DFT results

In2CuAu3 (space group P4mm) | SevenNet-0 (machine-learned potential) | volume 19 Å³/atom
GaAl4AsSb4 (space group Cm) | PET-OMAD-S (machine-learned potential) | volume 28 Å³/atom
FeMo (space group Cmme) | GGA-PBEsol | volume 13 Å³/atom
half-Heusler BiPtGd | GGA-PBE | volume 26 Å³/atom
Zr2VTaC2N2 (space group Pm) | SevenNet-l3i5 (machine-learned potential) | volume 12 Å³/atom
InAlN2 (space group P3m1) | PET-OMAD-S (machine-learned potential) | volume 13 Å³/atom
zinc-blende indium arsenide | GGA-PBEsol | volume 28 Å³/atom [lab value: volume = 27.79 Å³/atom (diffraction)]
HfZrO4 (space group Cmmm) | DFT-LDA | volume 12 Å³/atom